Simulation summary

When unstrained Cr2Ti (P63/mmc) is measured, the volume is 14.05 Å³/atom (diffraction). Within HSE06, C14 Laves phase Cr<sub>2</sub>Ti (-0.75% (10-10) biaxial strain) is found to have an atomic volume of 12.9 A^3/atom.
rhombohedral Al<sub>3</sub>CrCd<sub>2</sub>O<sub>8</sub> [No. 166] was studied in HSE06, where its maximum local spin moment equals 2.904 Bohr magnetons.
tetragonal Fe<sub>2</sub>MnTa<sub>3</sub> [No. 123] was studied in r²SCAN (remark: doubtful), where its density of states N(E) averaged over approximately E<sub>F</sub> ± 0.2 eV equals 0.505 states/eV per atom and its maximum local spin moment equals 1.612 Bohr magnetons.
orthorhombic Al<sub>2</sub>AgAu<sub>6</sub> [No. 69] was studied in PBEsol, where its computed bandgap energy equals 0.00 eV.
monoclinic TaBa<sub>3</sub>O<sub>6</sub> [No. 12] was studied in TPSS, where its density of states N(E) averaged over approximately E<sub>F</sub> ± 0.2 eV equals 1.122 states/eV per atom.
In the lab, SiC (P63mc) shows a Young's modulus of 480 GPa (4H, single crystal, 298 K, p-type layer, doubly-clamped beams, resonant beam frequency), a C11 of 507 GPa (4H, single crystal, Brillouin scattering), a C12 of 95 GPa (hexagonal (4H, 6H), single crystal, one value given for both 4H and 6H) and a C13 of 52 GPa (4H, 300 K). In the lab, SiC (α, P63mc) shows a shear modulus of 179 GPa. Within r²SCAN, 4H-SiC [P63mc] is found to have a VRH shear modulus G of 203.7 GPa, an E<sub>Hill</sub> of 470.7 GPa, a C<sub>11</sub> of 527.9 GPa, a C<sub>12</sub> of 108.6 GPa and a C<sub>13</sub> of 49.37 GPa.
orthorhombic HgAg<sub>2</sub>GeSe<sub>4</sub> [No. 31] (+2% (001) biaxial strain) was studied in LAK, where its computed lowest direct bandgap equals 0.217 eV.
Within HSE06, rhombohedral Fe<sub>3</sub>N<sub>8</sub> [No. 166] (ferromagnetic alignment) is found to have a maximum local spin moment of 1.037 Bohr magnetons.
Within BLYP, tetragonal SnMnTl<sub>2</sub>Te<sub>4</sub> [No. 121] is found to have a maximum local spin moment of 4.489 Bohr magnetons.
Within PBEsol, tetragonal RhLa<sub>3</sub>S<sub>2</sub> [No. 139] is found to have a C<sub>44</sub> of 29.70 GPa, a Poisson's ratio ν<sub>H</sub> in the Hill approximation of 0.307, a longitudinal sound speed in the polycrystalline material of 4.412 km s⁻¹, a S-wave velocity of the polycrystalline material of 2.329 km s⁻¹ and a Debye temperature derived from elastic moduli of 265.6 K.
Ca4ZnCu5Al2 [Amm2] was studied in vdW-DF2 (remark: doubtful: it includes the strain energy of another functional's geometry), where its ΔE<sub>f</sub> equals -0.33 eV/atom.
Within LDA, orthorhombic Pd<sub>2</sub>Co [No. 71] (ferromagnetic alignment) is found to have a density of states N(E) averaged over approximately E<sub>F</sub> ± 0.4 eV of 1.127 states/eV per atom, a spin polarisation near the Fermi level of -63.47 % and a maximum local spin moment of 2.046 Bohr magnetons.
Within MACE-MPA-0 (machine-learned potential), tetragonal Al<sub>3</sub>CuP<sub>2</sub>S<sub>2</sub> [No. 115] (lattice fixed to that of CuAl<sub>3</sub>P<sub>2</sub>Se<sub>2</sub>) is found to have an incompressibility of 57 GPa.
orthorhombic CuCo<sub>2</sub>Zn<sub>2</sub>O<sub>5</sub> [No. 38] was studied in PBEsol, where its ΔE<sub>f</sub> equals -0.75 eV/atom.
Within r2SCAN-L, cubic AlCoRuZr [No. 216] is found to have a ΔE<sub>f</sub> of -0.62 eV/atom.
Cd3Be2Se4Te [R3m] was studied in MN12-SX, where its computed bandgap energy equals 0.94 eV.
tetragonal ordered Sr<sub>0.5</sub>Ca<sub>0.5</sub>Ni<sub>4</sub>Sn<sub>2</sub> [No. 97] (+2.4% (110) biaxial strain, out-of-plane dimension fixed) was studied in PET-OMat-S (machine-learned potential), where its total energy per atom referenced to zero strain equals 13.31 meV/atom and its half-trace of the in-plane stress tensor (compression negative) equals 4.942 GPa.
Within r²SCAN, tetragonal Ni<sub>6</sub>FeHf [No. 123] is found to have a computed bandgap energy of 0.00 eV.
Within vdW-DF-cx, cubic SnRuLa<sub>3</sub> [No. 221] is found to have a ΔE<sub>f</sub> of -0.40 eV/atom.
monoclinic CuLi<sub>2</sub>SbS<sub>4</sub> [No. 7] (+2% (001) biaxial strain) was studied in LAK, where its computed lowest direct bandgap equals 1.274 eV.
rhombohedral Ni<sub>5</sub>Li [No. 155] (moments aligned ferromagnetically) was studied in TM (remark: doubtful: it includes the strain energy of another functional's geometry), where its ΔE<sub>f</sub> equals 0.06 eV/atom.
Within PET-OMat-S (machine-learned potential), Nb5Mn [Cmmm] is found to have an atomic volume of 17.1 A^3/atom.
Experimentally, TiBaO3 (P4mm) has an electronic permittivity of 5.8 (square of refractive index), a refractive index of 2.49 (at 514 nm) and a size of the birefringence of 0.064 (single crystal, at 600 nm). Within r2SCAN+D3(BJ)-ATM, tetragonal TiBaO<sub>3</sub> [No. 99] is found to have a lowest zone-center optical phonon frequency (negative if imaginary) of -123.9 1/cm, an average ε<sub>∞</sub> of 5.517, a direction-averaged n(0) of 2.349 and a linear birefringence (e-ray index minus o-ray index) of -0.139.
rhombohedral Cr<sub>2</sub>CdGeO<sub>6</sub> [No. 146] (lattice fixed to that of CdCr<sub>2</sub>SnO<sub>6</sub>) was studied in PBEsol+DMFT, where its largest lasting magnetic moment of any d shell in the paramagnetic regime equals 2.955 Bohr magnetons and its maximum equal-time d-shell moment equals 3.083 Bohr magnetons.